r2SCAN+rVV10 predicts that Sc3Tl2InTe6 (space group C2/m) has an E_f of -1.06 eV per atom.
PET-MAD-S 1.6 (machine-learned potential) predicts that La2Cu4Zn2GaSn (space group C222) has an E_f of -0.37 eV per atom.
DFT (PBEsol) gives CaZrO3 (space group R-3) an E_f of -3.37 eV per atom. Experiment gives CaZrO3 (perovskite, Pnma) a formation enthalpy of -1766.9 kJ/mol, or -3.6625 eV/atom (298.15 K).
DFT (PBEsol) predicts that Zn3Te2Cl2 (space group I213) has an E_f of -0.58 eV per atom.
r2SCAN meta-GGA predicts that Pb3Si5 (space group Cm) has an E_f of 0.32 eV per atom.
PET-MAD-S 1.6 (machine-learned potential) gives NaSrP (space group F-43m) an E_f of -0.98 eV per atom.
r2SCAN+rVV10 gives ZrGeS3Se (space group Cmc21) an E_f of -1.06 eV per atom.
vdW-DF predicts that CaCd3O4 (space group Pm-3m) has an E_f of -1.80 eV per atom.
DFT-LDA predicts that InGaSSe (space group Cm) (remark: doubtful: it relaxed to a cell whose proportions differ from the given one's by over 8%) has an E_f of -0.54 eV per atom.
HSE06 hybrid DFT gives VAl2 (space group Cmmm) an E_f of -0.27 eV per atom.
r2SCAN meta-GGA predicts that CaZn2Al2Se6 (space group P1) has an E_f of -1.11 eV per atom.
DFT (PBEsol) gives Ba2IrNiO6 (space group Fm-3m) (remark: doubtful) an E_f of -1.70 eV per atom.
TM predicts that Ti3S3Se2Te (space group Cm) (remark: doubtful: it includes the strain energy of another functional's geometry) has an E_f of -1.23 eV per atom.
HSE06+D3(BJ) gives TeBiBr (space group P3m1) an E_f of -0.60 eV per atom. Experimentally, it has a formation enthalpy of -127.2 kJ/mol (298 K, from decomposition vapour pressure data).
r2SCAN meta-GGA gives TiIrPtCo (space group Pmmm) an E_f of -0.65 eV per atom.
rev-vdW-DF2 predicts that ZrMo3CN (space group Imm2) (remark: doubtful: it includes the strain energy of another functional's geometry) has an E_f of -0.46 eV per atom.
optPBE-vdW predicts that Cu2HgSnTe2Se2 (space group Fmm2) has an E_f of -0.17 eV per atom.
MACE-MPA-0 (machine-learned potential) gives LiHfNO (space group P-6m2) an E_f of -2.21 eV per atom.
PET-OMat-S (machine-learned potential) predicts that CsBeBr3 (space group C2/m) has an E_f of -1.54 eV per atom.
DFT (PBEsol) gives B33 HfPt (space group Cmcm) an E_f of -1.11 eV per atom. When it is measured, the formation enthalpy is -226 kJ/mol, or -1.171 eV/atom (experimental value quoted from Gachon et al.).
r2SCAN+rVV10 predicts that ScAgS2 (space group P-3m1) (remark: doubtful: it includes the strain energy of another functional's geometry) has an E_f of -1.49 eV per atom.
SCAN predicts that ZrSiSb2 (space group Amm2) (remark: doubtful: it includes the strain energy of another functional's geometry) has an E_f of -0.40 eV per atom.
DFT-LDA gives Cs2RbAsF6 (space group Fm-3m) an E_f of -2.92 eV per atom.
HSE06 hybrid DFT predicts that CsAlF4 (space group P4/mmm) has an E_f of -3.49 eV per atom.
HSE06 hybrid DFT predicts that CdRh2Al (space group Fm-3m) has an E_f of -0.73 eV per atom.
r2SCAN meta-GGA predicts that CaY4Se7 (space group Cm) has an E_f of -2.20 eV per atom.
DFT (PBEsol) gives IrAu3 (space group Pm-3m) an E_f of 0.36 eV per atom.
WC predicts that BaLa2TiO6 (space group C2/m) (remark: doubtful: it includes the strain energy of another functional's geometry) has an E_f of -3.15 eV per atom.
r2SCAN meta-GGA gives PbC2N2S2 (space group P-1) (remark: doubtful: it includes the strain energy of another functional's geometry) an E_f of 0.00 eV per atom. When PbC2N2S2 (C2/c) is measured, the formation enthalpy is 115.06 kJ/mol.
r2SCAN+SOC gives Ta3Ge2Sn (space group P3m1) an E_f of 0.45 eV per atom.
BLYP gives InGa3Sb4 (space group Amm2) (remark: doubtful: it includes the strain energy of another functional's geometry) an E_f of -0.17 eV per atom.
PET-OMat-S (machine-learned potential) predicts that Sr4N2BrI (space group R-3m) has an E_f of -1.27 eV per atom.